First-principles data

At the GW (G0W0@r2SCAN) level, PS2 in P21 shows a calculated band-gap energy of 2.8 eV.
At the r2SCAN level, NdZnAsO in P4/nmm (remark: 4f levels left out) shows a calculated band-gap energy of 1.2 eV. In the lab, it shows a band gap of 1.9 eV (optical).
According to r2SCAN, BaCo₂N₂ in #140 has a calculated band-gap energy of 0.0 eV.
According to r2SCAN, Ho₄As₃S in #139 (remark: 4f levels left out) has a calculated band-gap energy of 0.0 eV.
According to G0W0 with spin-orbit coupling, Mg₃ZnO₄ in #221 has a calculated band-gap energy of 5.1 eV.
At the r2SCAN+rVV10 level, Nd(HCO₂)(SO₄)·H₂O in #76 (remark: 4f levels left out) shows a calculated band-gap energy of 5.1 eV.
At the HSE06 level, SiS₂ in #136 shows a calculated band-gap energy of 0.8 eV.
At the HSE06 level, Pt₂S₃ in #166 shows a calculated band-gap energy of 0.0 eV.
At the DD-r2SCANH level, K₂Si₄O₉ in #2 shows a calculated band-gap energy of 9.1 eV.
According to HSE06, BiCuS in Pnma (remark: without spin-orbit coupling) has a calculated band-gap energy of 0.4 eV.
At the HSE06 level, Mg₂Al₂S₅ in #164 shows a calculated band-gap energy of 3.0 eV.
According to HSE06, LiGaS2 in Pna21 has a calculated band-gap energy of 4.2 eV. Measurements on LiGaS2 (Pna21) find a band gap of 4.15 eV (orthorhombic Pna21, single crystal, optical absorption).
According to r2SCAN, Th₃IrSe₂ in #12 has a calculated band-gap energy of 0.0 eV.
At the HSE06 level, FeC₃O₃S in #2 shows a calculated band-gap energy of 3.7 eV.
According to HSE06, CaAlSiH in P3m1 has a calculated band-gap energy of 0.9 eV.
At the rev-vdW-DF2 level, orthorhombic SnSe in #62 shows a calculated band-gap energy of 0.5 eV. Experiment gives SnSe (Pnma) a band gap of 0.9 eV (approximate).
According to r2SCAN, Hf₂TiCo₂Si₃ in #63 has a calculated band-gap energy of 0.0 eV.
According to HSE06, bixbyite Sc₂O₃ has a calculated band-gap energy of 5.7 eV. When it is measured, the band gap is 6.3 eV (bixbyite).
According to HSE06, La₄Al₂O₉ in #14 has a calculated band-gap energy of 5.8 eV.
According to HSE06, Ba₅Bi₃F in #140 has a calculated band-gap energy of 1.0 eV.
According to HSE06, Zn₂Sn₂SbP₃ in #5 has a calculated band-gap energy of 1.0 eV.
According to HSE06, GaAlI4 in Pnna has a calculated band-gap energy of 4.1 eV.
According to G0W0 with spin-orbit coupling, SrPb2(BO3)2 in P-3 has a calculated band-gap energy of 5.3 eV.
According to HSE06, GaNbO₄ in #12 has a calculated band-gap energy of 5.2 eV.
At the r2SCAN level, Ce₂FeO₅ in #62 shows a calculated band-gap energy of 0.1 eV.
At the HSE06 level, PtVO₄ in #109 shows a calculated band-gap energy of 2.1 eV.
At the HSE06 level, Sr₈Sb₄OF₂ in #139 shows a calculated band-gap energy of 0.7 eV.
At the HSE06 level, Al₂GeSe in #122 shows a calculated band-gap energy of 1.8 eV.
At the r2SCAN level, KLaTiNbO6 in F-43m shows a calculated band-gap energy of 0.0 eV.
At the HSE06 level, double perovskite Ba₂MnMoO₆ in #225 shows a calculated band-gap energy of 2.3 eV.
According to HSE06+D3, GeIBr in #166 has a calculated band-gap energy of 2.8 eV.
At the HSE06 level, Na2VO3 in C2/c shows a calculated band-gap energy of 3.0 eV.